Computed values

Within optB88-vdW, Au5CuSn6 intermetallic (P-31m, no. 162) is found to have a calculated band gap of 0.00 eV. Within optB88-vdW, the neutral P_In defect (next to 2 P and 2 Sb) in In2Ga8P5Sb5 (Cm, no. 8) (40-atom cell) is found to have a calculated gap between filled and empty levels of 0.000 eV. Within B3LYP, Ba3SrIn2Ga2O10 (P1) (remark: doubtful: it includes the strain energy of another functional's geometry) is found to have an energy of mixing from Ba2InGaO5 and Sr2InGaO5 in the Ima2 structure of 2.297 meV/atom. The (110) surface of NbW2Ge2Si4 (I4mm) (4.6 Å film) was studied in HISS, where its calculated band gap equals 0.00 eV. Within r²SCAN+rVV10, the Se_S defect in a sheet of In2TeS (1 in 9) (remark: doubtful) is found to have an electron affinity of 4.59 eV. A sheet of Ga2S2Te (R-3m) (1 layer) was studied in r²SCAN-L, where its work function equals 5.32 eV. YTlGeBr6 (P312) was studied in mBEEF, where its mean electron mass equals 1.91 m_e. Within HSEsol, NbTi2C3 (P-3m1) is found to have a density of states within about 0.2 eV of the Fermi level of 0.212 states/eV per atom. Within r²SCAN, La3Pd4Ga4 (Immm) is found to have a volume of 21.6 Å³/atom. A neutral B vacancy in InGaB2N4 (I-42m) (32-atom cell, from the pure elements) was studied in PET-OMat-S (machine-learned potential), where its defect formation energy equals 5.59 eV. Mo2Ir3Pt3 intermetallic (Pm, no. 6) was studied in OFR2, where its volume equals 14.7 Å³/atom. Within HSE, the (001) facet of ruthenium arsenide (RuAs3) (P-1, no. 2) (3.9 Å film) is found to have a calculated band gap of 0.00 eV. Within GGA-PBEsol, the neutral Cu_i defect in copper gallium chromium sulfide (CuGaCr4S8) (F-43m, no. 216) (28-atom cell, from the pure elements) (remark: not the ground state) is found to have a defect formation energy of 1.21 eV. Within r²SCAN, the Mo_Zr defect (3-fold site) in 312 MAX phase Zr3C2Sn (1 in 18) is found to have a density of states within about 0.4 eV of the Fermi level of 0.329 states/eV per atom. Within HISS+SOC, a (11-20) film of MgZn2P2 (about 8 Å thick (on the ordered crystal's own axes)) is found to have a calculated smallest direct gap of 1.972 eV. Within HSE, the Ga_Zn defect (site 1 of 3) in strontium zinc silicide (Sr4Zn3Si) (Pmm2, no. 25) (1 in 12) is found to have a substitution energy of -0.53 eV. Rh substituting for Ag in AgAlO2 (Pna21) (1 in 8) was studied in r²SCAN+D3(BJ), where its net spin moment of the cell equals 2 μB and its largest spin moment on one atom equals 1.532 μB. The In_Sn defect in Sc3Ir2NiSn3 intermetallic (P-62m, no. 189) (11.1% In) was studied in r²SCAN+rVV10, where its density of states within about 0.4 eV of the Fermi level equals 0.350 states/eV per atom. A neutral Li interstitial in InGa7Sb8 (Pmm2) (32-atom cell) was studied in r²SCAN, where its calculated widest gap near the Fermi level equals 0.254 eV and its calculated gap between filled and empty levels equals 0.000 eV. A 2D slab of zirconium tantalum sulfide (Zr2TaS6) was studied in GGA-PBEsol, where its work function equals 5.29 eV. LiAgAl2S4 (I-4) was studied in rSCAN, where its mean electron mass equals 0.29 m_e. Within r²SCAN, the (100) facet of AuCu intermetallic (I4_1/amd, no. 141) (11.3 Å film) is found to have a surface energy of 1.33 J/m2. Within r²SCAN+rVV10, K3NiO2 (P42/mnm) is found to have a net moment of 0.17 μB/atom. Within HISS, the neutral V_Ni defect (site 1 of 2) in CuNi2GeO6 (R3, no. 146) (40-atom cell) is found to have a largest spin moment on one atom of 1.695 μB. Within GGA-PBEsol, Br substituting for Se in Ge4SeTe3 (Pm) (1 in 4) is found to have a substitution energy of 0.43 eV. Ca2Ir2InSn3 (Cm) was studied in r²SCAN, where its volume equals 22.3 Å³/atom. A 2D slab of CrTe2I (C2/m, no. 12) (2 layers) was studied in HSE06+D3(BJ), where its net moment equals 0.75 μB/atom. cesium lithium silver bromide (Cs2LiAgBr4) (P4mm, no. 99) was studied in GGA-PBEsol, where its energy of formation equals -1.49 eV/atom. Within r²SCAN+SOC, Zr substituting for Mo in A15 Mo3Sn (Pm-3n) (1 in 24) is found to have a density of states within about 0.4 eV of the Fermi level of 0.537 states/eV per atom. a (010)-oriented double perovskite La2ZnIrO6 surface (5.7 Å film) was studied in vdW-DF-C09, where its net moment equals 0.10 μB/atom. θ-Al2Cu was studied in DFT-LDA, where its density of states within about 0.4 eV of the Fermi level equals 0.339 states/eV per atom. Measurements on Ag (Fm-3m) find a volume of 17.06 Å³/atom (diffraction). Within PET-MAD-S 1.6 (machine-learned potential), Ag (Cmcm) is found to have a volume of 17.5 Å³/atom.